Computed values

Crystal & Space group & Method & Remark & Enthalpy of formation [eV atom⁻¹] & observed \\
\hline
In-Bi compound InBi & Pmmn & GGA-PBEsol & - & 0.00 & - \\
Sc₃C₂Cl & P3̄m1 & GGA-PBEsol & - & -1.06 & - \\
SnGeO2 & P4/nmm & rVV10 & - & -1.32 & - \\
WTeO₃Se₃ & Cmm2 & LDA & - & -0.62 & - \\
ordered In₀.₄Ga₀.₄Al₀.₂Sb & C222 & r²SCAN & - & -0.22 & - \\
nickel silver indium antimonide Ni₂AgInSb & P3m1 & GGA-PBEsol & - & -0.15 & - \\
fluorite-type PtAl₂ & - & GGA-PBE & - & -0.89 & formation enthalpy = -252 kJ/mol (quoted from the de Boer and Pretorius compilations) \\
SrCaHf2O6 & I-42m & GGA-PBEsol & doubtful: it includes the strain energy of another functional's geometry & -3.47 & - \\
potassium titanium molybdenum oxide K₂TiMoO₆ & Amm2 & GGA-PBE & doubtful: it includes the strain energy of another functional's geometry & -2.46 & - \\
α-CsPbCl₃ & - & GGA-PBEsol & - & -1.55 & - \\
Ag-Cu-Al compound AgCu₂Al & R3̄m & PET-MAD-S 1.6 (machine-learned potential) & - & -0.06 & - \\
Cd4SnSiO8 & C2/m & SevenNet-0 (machine-learned potential) & - & -1.48 & - \\
ordered Li₀.₅Na₁.₅O & R3̄m & SevenNet-l3i5 (machine-learned potential) & - & -1.11 & - \\
ordered Sn₀.₅Ge₀.₅Pb₇ & P4̄2m & r2SCAN+rVV10+SOC & doubtful: it includes the strain energy of another functional's geometry & 0.20 & - \\
ordered In₀.₂Ga₀.₂Al₀.₆N & R3m & MACE-MPA-0 (machine-learned potential) & - & -0.91 & - \\
ordered NaMnAs₀.₅Sb₀.₅ & P4mm & r²SCAN & not the ground state; doubtful: it includes the strain energy of another functional's geometry & -0.31 & - \\
Sn3VS8 & Pmm2 & GGA-PBEsol & doubtful: it includes the strain energy of another functional's geometry & -0.27 & - \\
hafnium titanium tantalum silicide HfTi₂TaSi₈ & Pm & rVV10 & doubtful: it includes the strain energy of another functional's geometry & -0.35 & - \\
ordered Cd₀.₅Hg₀.₅S & R3m & GGA-PBE & doubtful: it includes the strain energy of another functional's geometry & -0.46 & - \\
TiMoN2 & P-6 & PET-OMat-S (machine-learned potential) & - & -0.93 & - \\
ordered Ba₀.₅Sr₀.₅TiO₃ & P4mm & MACE-MPA-0+D3(BJ) (machine-learned potential) & - & -3.35 & - \\
ZrNbGe2Si2 & C2 & MACE-MPA-0 (machine-learned potential) & - & -0.46 & - \\
ordered Si₁.₅Ge₀.₅C & P3m1 & LDA & doubtful: it includes the strain energy of another functional's geometry & 0.05 & - \\
lithium calcium manganese arsenide Li₃CaMnAs₃ & R3̄ & GGA-PBEsol & doubtful: it includes the strain energy of another functional's geometry & -0.54 & - \\
mercury sulfide HgS & P6₃mc & r²SCAN & - & -0.23 & HgS (phase not stated): formation enthalpy = -58.16 kJ/mol (298 K) \\
ordered In₀.₅Ga₀.₅AlSe₃ & Pm & GGA-PBEsol & - & -0.62 & - \\
La-Sc-Ag compound La₃ScAg₄ & Im3̄m & MS2 & doubtful: it includes the strain energy of another functional's geometry & -0.19 & - \\
ordered V₂Ga₀.₅Al₀.₅B₂ & Cmmm & WC & doubtful: it includes the strain energy of another functional's geometry & -0.57 & - \\
BiSb & P63mc & PET-OMat-S (machine-learned potential) & - & 0.13 & - \\
barium calcium hafnium oxide Ba₂CaHf₃O₉ & Amm2 & MACE-MPA-0 (machine-learned potential) & - & -3.49 & - \\
tin zirconium oxide SnZrO₃ & Pm3̄m & MACE-MPA-0 (machine-learned potential) & - & -2.41 & - \\
cubic TiO₂ & Fm3̄m & revPBE & doubtful: it includes the strain energy of another functional's geometry & -2.55 & TiO2 (phase not stated): formation enthalpy = -944.1 kJ/mol (298 K) \\